Calculated properties

Calculations on TlCr$_{3}$TaO$_{9}$ (P$\bar{6}$c2, hexagonal) with DFT-r2SCAN yield a largest local magnetic moment (spin contribution) of 1.950 μ_B.

With PET-OMat-S (machine-learned potential), we obtain for spinel HgCr$_{2}$S$_{4}$ (-1% [110] uniaxial strain) a mean atomic volume of 19.7 Å³/atom.

Calculations on Si$_{5}$C$_{3}$ (P$\bar{4}$3m, cubic) with PBE+D3 yield an E$_{f}$ of 0.15 eV atom⁻¹.

With DFT-PBEsol, we obtain for Ta$_{2}$NbN$_{3}$ (P$\bar{6}$, hexagonal) (-0.5% biaxial strain parallel to (0001)) a mean atomic volume of 11.2 Å³/atom.

Calculations on SnSi7C8 (R3m) (-1.5% uniaxial strain along [0001], other dimensions held) with DFT-PBE yield an avg. NN distance r$_{NN}$ of 1.883 Å, a minimum distance from Si to its nearest neighbors of 1.830 Å and a longest Si bond length in the first coordination shell of 1.922 Å.

Calculations on Cu$_{2}$NiSn (Cmcm, orthorhombic) (+1% biaxial strain parallel to (001)) with DFT (LDA) yield a mean atomic volume of 13.0 Å³/atom. In experiments on unstrained Cu2NiSn (Fm-3m), the volume is 13.26 Å³/atom (diffraction).

Calculations on Sc$_{2}$PCl$_{3}$ (P4/mmm, tetragonal) (in the unit cell of Sc$_{2}$PBr$_{3}$) with MACE-MPA-0 (machine-learned potential) yield a compression modulus of 40 GPa.

Calculations on α-GeTe (R3m, rhombohedral) (-1% biaxial strain parallel to (11$\bar{2}$0)) with DFT-PBEsol yield a mean atomic volume of 25.8 Å³/atom. Experiment gives unstrained GeTe (Fm-3m) a volume of 26.81 Å³/atom (diffraction).

Calculations on ordered InAs$_{0.5}$Sb$_{0.5}$ (P4mm, tetragonal) (space group Pmm2 prior to optimization) with DFT-r2SCAN yield a relative energy E$_{rel}$ (reference: P4mm structure) of 0.00 meV per atom.

With DFT-PBE, we obtain for fluorite-type CoSi$_{2}$ (Fm$\bar{3}$m, cubic) (-0.75% biaxial strain parallel to (001)) an average DOS within approximately ±0.2 eV of the Fermi level of 0.348 states/eV per atom, a Fermi velocity averaged over the Fermi surface of 7.362 10⁵ m/s, an E(ε) − E(0) of 0.827 meV per atom and a mean biaxial stress (tension positive) of -1.373 GPa.

Calculations on HfVN$_{2}$ (P$\bar{6}$m2, hexagonal) with DFT-PBEsol yield an average DOS within approximately ±0.2 eV of the Fermi level of 0.617 states/eV per atom and a Fermi velocity averaged over the Fermi surface of 3.730 10⁵ m/s.

With DFT (LDA), we obtain for Hf$_{2}$W$_{2}$N$_{5}$ (C2/m, monoclinic) (+3% biaxial strain parallel to (001)) a longest N bond length in the first coordination shell of 2.258 Å and a strain component in the direction normal to (001) of -2.062 %.

Calculations on TiTaMo$_{4}$ (P2/m, monoclinic) (+0.75% biaxial strain parallel to (001)) with DFT (LDA) yield an average DOS within approximately ±0.2 eV of the Fermi level of 0.713 states/eV per atom, an E(ε) − E(0) of 1.968 meV per atom and a mean biaxial stress (tension positive) of 2.668 GPa.

With DFT-r2SCAN, we obtain for D023 ZrAl$_{3}$ (I4/mmm, tetragonal) (at a pressure of 8 GPa) a lattice parameter a of 3.917 Å, a unit cell dimension c of 16.83 Å, a density of 4.429 g/cm^3, an avg. NN distance r$_{NN}$ of 2.771 Å, a minimum distance from Al to its nearest neighbors of 2.769 Å and a longest Al bond length in the first coordination shell of 2.949 Å. In the lab, ZrAl3 (tetragonal, I4/mmm) at ambient pressure shows a density of 4.1 g/cm³. In the lab, ZrAl3 (I4/mmm) at ambient pressure shows a = 3.998, c = 17.28 Å (diffraction).

With DFT-PBEsol, we obtain for InGa$_{2}$AlO$_{6}$ (R3, rhombohedral) (-1.2% biaxial strain parallel to (0001)) a mean atomic volume of 10.0 Å³/atom.

With DFT-r2SCAN, we obtain for GdGaAl$_{2}$O$_{6}$ (Cm, monoclinic) (remark: doubtful: it includes the strain energy of another functional's geometry) an E$_{f}$ of -2.86 eV atom⁻¹.

Calculations on NaP$_{2}$BiSe$_{6}$ (P2$_{1}$, monoclinic) (+1% biaxial strain parallel to (001)) with revPBE+D3(BJ) yield a CBM effective mass of 1.13 m₀.

With DFT-r2SCAN, we obtain for Sr3Ru2CrO9 (Cmcm) a magnetic moment per atom of 0.00 Bohr magnetons per atom.

With PET-MAD-S 1.6 (machine-learned potential), we obtain for WAl$_{3}$ (I4/mmm, tetragonal) a mean atomic volume of 14.9 Å³/atom.

Calculations on InGa$_{2}$As$_{3}$ (Imm2, orthorhombic) (+3% [001] uniaxial strain) with DFT-PBE yield a lattice parameter a of 4.122 Å, a b lattice parameter of 12.38 Å, a unit cell dimension c of 6.080 Å, a density of 5.127 g/cm^3, an avg. NN distance r$_{NN}$ of 2.526 Å and a minimum distance from In to its nearest neighbors of 2.658 Å.

Calculations on ordered Al$_{0.5}$In$_{0.5}$ (P4/mmm, tetragonal) with DFT-r2SCAN yield a compression modulus of 54 GPa.

With DFT-r2SCAN, we obtain for ZnN$_{4}$H$_{8}$Br$_{2}$ (C2/m, monoclinic) (-1% biaxial strain parallel to (001)) a computed E$_{g}$ (direct) of 5.121 eV.

With SCAN, we obtain for B$_{5}$P$_{3}$As$_{2}$ (R3m, rhombohedral) (+1% biaxial strain parallel to (0001)) a mean atomic volume of 12.6 Å³/atom.

Calculations on Mo (Fm$\bar{3}$m, cubic) with DFT-r2SCAN yield an average DOS within approximately ±0.2 eV of the Fermi level of 1.192 states/eV per atom and a Fermi velocity averaged over the Fermi surface of 5.547 10⁵ m/s.